We ran DFT (r2SCAN) on Mn3AuN (P-4m2) (-3% biaxial strain in the (110) plane) and found that its reflectance at 589 nm is 45.51 %, its optical constant n at 589 nm is 2.709, its extinction coefficient k at 589 nm is 2.475, its optical constant n at 193 nm is 1.702 and its extinction coefficient k at 193 nm is 1.829.
When orthorhombic B3AlP3As (Pmm2) is calculated with GFN1-xTB (tight binding) (remark: without LO-TO splitting), the top zone-centre optical mode is 710 1/cm.
We ran PET-OMAD-S (machine-learned potential) on orthorhombic MgHgSi2As4 (Ama2) and found that its ΔH_f is -0.07 eV per atom.
We ran DFT-PBEsol on monoclinic Sc5GaN6 (C2/m) (under biaxial strain of +3% in the (001) plane) (remark: doubtful: the gap is so narrow that the bands may be inverted) and found that its hole eff. mass (directional harmonic avg.) is 0.396 mₑ.
We ran DFT-PBEsol on Sr2Ca2Si3GeN4 (Pm) and found that its cell length a is 7.176 angstrom, its lattice constant b is 3.648 angstrom, its c lattice constant is 7.327 angstrom, its D_calc is 4.055 g cm⁻³, its nearest-neighbor distance averaged over all atoms is 1.997 angstrom and its lattice angle β of the conventional cell is 90.09 degrees.
When cubic Ti7Te (Fm-3m) is calculated with DFT (r2SCAN), the average DOS within approximately ±0.2 eV of the Fermi level is 1.290 states/eV per atom.
We ran hybrid DFT (HSE06) on orthorhombic Ti5Mo6Cu (Immm) and found that its ΔH_f is 0.16 eV per atom.
We ran hybrid DFT (HSE06) on rhombohedral Pb2CdSn2S5 (R-3m) (biaxially strained by +1% in the (0001) plane, cell otherwise fixed) and found that its theoretical E_gap is 0.70 eV.
When tetragonal CaRuO4 (I41/amd) (under biaxial strain of -3% in the (001) plane) is calculated with vdW-DF2, the highest spin magnetic moment among all atomic sites is 0.967 μ_B.
Experiment gives unstrained SiO2 (P42/mnm) an optical gap of 8.75 eV (single crystal, 290 K, optical absorption threshold). When α-quartz SiO2 (P3221) (+1.2% shear strain between [11-20] and [0001]) is calculated with DFT-PBEsol, the theoretical E_g (direct) is 5.989 eV.
We ran DFT-PBEsol on tetragonal Cs2CuF4 (I4/mmm) and found that its average DOS within approximately ±0.2 eV of the Fermi level is 0.145 states/eV per atom, its spin polarization near E_F is -97.05 % and its highest spin magnetic moment among all atomic sites is 0.712 μ_B.
We ran DFT (LDA) on tetragonal Mn2NiSi (I4/mmm) and found that its bulk modulus is 252 GPa.